## Mg2MoN2F (P-6m2, No. 187)
PBEsol results
volume: 11.3 Å³/atom

## Ga4SeS3 (Pm, No. 6)
PBE results
remark: doubtful: it relaxed to a cell whose proportions differ from the given one's by over 8%
formation energy: -0.57 eV atom⁻¹

## Ga3AlPAs3 (R3m, No. 160), -1% biaxial strain in the (0001) plane
PBEsol results
lattice parameter a: 3.927 angstrom
cell length c: 39.07 angstrom
crystal density: 4.696 g/cm^3
mean distance to the closest neighbouring atom: 2.401 angstrom
shortest Ga–neighbor distance in the first coordination shell: 2.354 angstrom
largest Ga–ligand distance in the first coordination shell: 2.450 angstrom

## GaAl3O6 (R3, No. 146)
PBEsol+D3 results
theoretical lowest direct band-gap energy E_dir: 4.860 eV
experimental value: GaAl3O6 (alloy, R-3c): band gap = 7.88 eV (film, XPS energy-loss onset)